Computed values

With DFT (PBE), we obtain for a V_Se⁰ center in a sheet of GeSb2SeTe3 (supercell of 28 atoms) (remark: doubtful) an E_vac − E_CBM of 4.02 eV. Calculations on the (010) monoclinic AlB3N3P surface (Cm) (slab thickness = 5.6 Å) with DFT (PBEsol) yield an E_vac − E_CBM of 3.73 eV. With PW91, we obtain for a sheet of Al6Se5S an E_vac − E_CBM of 3.91 eV. Calculations on a Te_S center in a sheet of B6C3SeS2 (1/6 substitution) with DFT (PBE) (remark: doubtful) yield an E_vac − E_CBM of 3.60 eV. Calculations on the (11-20) surface of Zn4SSe2Te (P3m1) (8.2 Å film) with DFT (PBE) yield an E_vac − E_CBM of 3.69 eV. With hybrid DFT (HSE06), we obtain for a freestanding sheet of Hf2S2TeSe an E_vac − E_CBM of 4.98 eV. Calculations on the (010) β-silver aluminate surface (slab thickness = 10.3 Å) with DFT (r2SCAN) yield an E_vac − E_CBM of 4.86 eV. Calculations on a freestanding sheet of monoclinic As2Se3 (arsenic triselenide) (C2/m) (number of layers: 1) with PBE+D3(BJ) yield an E_vac − E_CBM of 4.35 eV. Experimentally, the (110) surface of GaP (F-43m) has an electron affinity of 3.74 eV ((110) face, photoemission ionisation energy less the band gap). With PBEsol+SOC, we obtain for the (110) cubic gallium phosphide surface (slab thickness = 7.8 Å) an E_vac − E_CBM of 4.19 eV. With DFT (LDA), we obtain for the (100) tetragonal ordered Si0.5Ge0.5C surface (P-4m2) (H-passivated thin film, t = 11.0 Å) an E_vac − E_CBM of 3.00 eV. In the lab, La2O3 (P-3m1) shows an electron affinity of 1.9 eV. With DFT (PBEsol), we obtain for the (0001) surface of hexagonal La2O3 (P-3m1) (6.0 Å film) an E_vac − E_CBM of 1.70 eV. With DFT (r2SCAN), we obtain for the (11-20) trigonal Mg3SSe2 surface (P3m1) (slab thickness = 6.2 Å) an E_vac − E_CBM of 2.86 eV. Calculations on the (100) surface plane of orthorhombic Bi2Se3 (bismuth selenide) (Pnma) (slab thickness = 11.6 Å) with hybrid DFT (HSE06) yield an E_vac − E_CBM of 4.08 eV. When GeS (Pnma) is measured, the electron affinity is 4.11 eV (photoemission ionisation energy minus band gap). Calculations on a freestanding sheet of alpha-germanium monosulfide (layer count 3) with DFT (LDA) yield an E_vac − E_CBM of 3.86 eV. Calculations on a freestanding sheet of tetragonal YOI (yttrium oxyiodide) (P4/nmm) (number of layers: 1) with HSE06@PBE yield an E_vac − E_CBM of 2.17 eV. Calculations on a (0001) thin film of GeO2 (germanium dioxide) (approximately 10 Å thick) with DFT (LDA) yield an E_vac − E_CBM of 4.97 eV. Calculations on the (010) surface of HfZrO4 (P21/m) (3.6 Å film) with DFT (PBEsol) yield an E_vac − E_CBM of 2.59 eV. In experiments on CuInSe2 (chalcopyrite, I-42d), the electron affinity is 4.6 eV (p-type). With DFT (LDA), we obtain for the (110) chalcopyrite copper indium diselenide surface (I-42d) (slab thickness = 6.1 Å) an E_vac − E_CBM of 4.66 eV. Experiment gives the (110) surface of InAs (F-43m) an electron affinity of 4.9 eV (single crystal, (110) face, photoelectric threshold minus gap). With DFT (LDA), we obtain for the (110) zinc-blende indium arsenide surface (F-43m) (slab thickness = 6.6 Å) an E_vac − E_CBM of 4.54 eV. Calculations on the (100) TlSe-type thallium indium disulfide surface (slab thickness = 3.9 Å) with HSE06@PBE yield an E_vac − E_CBM of 4.08 eV. As measured, NaI (Fm-3m) has an electron affinity of 1.5 eV. Calculations on the (001) NaCl-type sodium iodide surface (slab thickness = 12.8 Å) with DFT (r2SCAN) yield an E_vac − E_CBM of 1.70 eV. With DFT (PBEsol), we obtain for the (11-20) surface of GaAl3As4 (P-3m1) (5.6 Å film) an E_vac − E_CBM of 5.08 eV. As measured, MgO (Fm-3m) has an electron affinity of 1.2 eV. With DFT (PBE), we obtain for the (11-20) wurtzite magnesium oxide surface (P63mc) (slab thickness = 9.9 Å) an E_vac − E_CBM of 2.56 eV. Calculations on the (11-20) surface of CdHgS2 (P3m1) (8.3 Å film) with PW91 yield an E_vac − E_CBM of 4.52 eV. Calculations on the (010) monoclinic Ge5SSeTe3 surface (Cm) (slab thickness = 6.2 Å) with hybrid DFT (HSE06) yield an E_vac − E_CBM of 4.16 eV. Experimentally, the (110) surface of InP (F-43m) has an electron affinity of 4.38 eV (single crystal, (110) face, photoelectric threshold minus gap). With DFT (PBE), we obtain for the (110) surface of zinc-blende InP (F-43m) (8.4 Å film) an E_vac − E_CBM of 4.02 eV. Calculations on the (110) surface of LiZnN (F-43m) (10.4 Å film) with RPBE+D3 yield an E_vac − E_CBM of 3.03 eV. Calculations on the (001) tetragonal TiGeO4 surface (P-421m) (slab thickness = 5.9 Å) with DFT (PBE) yield an E_vac − E_CBM of 4.92 eV. Calculations on a sheet of HfSn2S6 (R-3) (1 layer) with PBE+D3(BJ) yield an E_vac − E_CBM of 5.78 eV. With DFT (LDA), we obtain for the (11-20) surface of CuPt-ordered Ga2PAs (R3m) (5.9 Å film) an E_vac − E_CBM of 5.17 eV. Calculations on the (110) tetragonal Ba2Te3 surface (I41md) (slab thickness = 9.4 Å) with rSCAN yield an E_vac − E_CBM of 3.46 eV. With DFT (r2SCAN), we obtain for the (100) surface of Al5P2As3 (I-4m2) (5.9 Å film) an E_vac − E_CBM of 5.03 eV.